First-principles data

When KAsH2 [Cm] is calculated with r²SCAN+rVV10, the density is 2.32 g/cm³, the energy above competing phases is 5 meV/atom and the cohesive energy is 2.46 eV/atom.

We ran PET-MAD, harmonic (on a structure that the potential relaxed and DFT didn't) on H4Ir2LaLu [Amm2] (element: H) and found that its lowest optical phonon at Γ (negative if imaginary) by a learned potential is 79 cm⁻¹, its highest phonon at Γ without the LO shift by a learned potential is 1850 cm⁻¹, its lowest phonon among the waves that double the cell (negative if imaginary) by a learned potential is 46 cm⁻¹, its most imaginary phonon (negative, or 0 if there is none) by a learned potential is 0 cm⁻¹, its top of the phonon spectrum by a learned potential is 1878 cm⁻¹ and its mean phonon frequency by a learned potential is 629 cm⁻¹.

When Li2SbSn [Fm-3m] is calculated with r²SCAN, from the Fermi surface, the mean plasma frequency is 9.31 eV.

We ran r²SCAN+rVV10 on As4Mg5Sr [P2/m] and found that its density is 3.67 g/cm³, its energy above competing phases is 37 meV/atom and its cohesive energy is 3.26 eV/atom.

When Bi(CO3)(OH) [P212121] is calculated with hybrid DFT (HSE06), the magnetic moment is 0.00 μB/atom.

We ran a learned potential, harmonic, on a structure that the potential relaxed and DFT didn't on Ce2HN3Ru [Immm] (element: H) and found that its lowest optical phonon at Γ (negative if imaginary) by a learned potential is 122 cm⁻¹, its highest phonon at Γ without the LO shift by a learned potential is 1543 cm⁻¹, its lowest phonon among the waves that double the cell (negative if imaginary) by a learned potential is 81 cm⁻¹, its most imaginary phonon (negative, or 0 if there is none) by a learned potential is 0 cm⁻¹, its top of the phonon spectrum by a learned potential is 1945 cm⁻¹ and its mean phonon frequency by a learned potential is 393 cm⁻¹.

When barium digermanide (BaGe2) [P6/mmm] is calculated with DFT (r2SCAN), the formation energy is -0.54 eV/atom.

When AsNaZn [P63/mmc] is calculated with DFT (r2SCAN), the volume is 21.7 Å³/atom.

In experiments on CsReO4 (Pnma), the formation enthalpy is -1076 kJ/mol (298 K). When cesium perrhenate (CsReO4) [Pnma] is calculated with r²SCAN+rVV10, the formation energy is -2.07 eV/atom.

Experimentally, GaSe (P63mc) has a volume of 24.41 Å³/atom (diffraction). When delta-gallium selenide [P63mc] is calculated with r²SCAN+rVV10, the volume is 24.6 Å³/atom.

When CuRbTe [Cmcm] is calculated with r²SCAN+rVV10, the volume is 36.7 Å³/atom.

When Be2P3Zn2 [I-4m2] is calculated with DFT (r2SCAN), the density is 3.53 g/cm³, the energy above competing phases is 83 meV/atom, the cohesive energy is 3.19 eV/atom and the states at Fermi level is 0.21 per eV per atom.

We ran hybrid DFT (HSE06) on Cl3FNb2O2 [C2] and found that its theoretical band gap is 1.73 eV.

When Al5CoLu [P4/mmm] is calculated with DFT (PBEsol), the resistivity at 300 K is 9.7 μΩ cm.

We ran hybrid DFT (HSE06) on Na2Ge3O7 [Cmc21] and found that its theoretical least direct gap is 5.01 eV.

Measurements on Tl2O3 (Ia-3) find a formation enthalpy of -97.5 kcal/mol (298 K). When thallium(III) oxide (Tl2O3) [Pbcn] is calculated with DFT (r2SCAN), the formation energy is -0.75 eV/atom.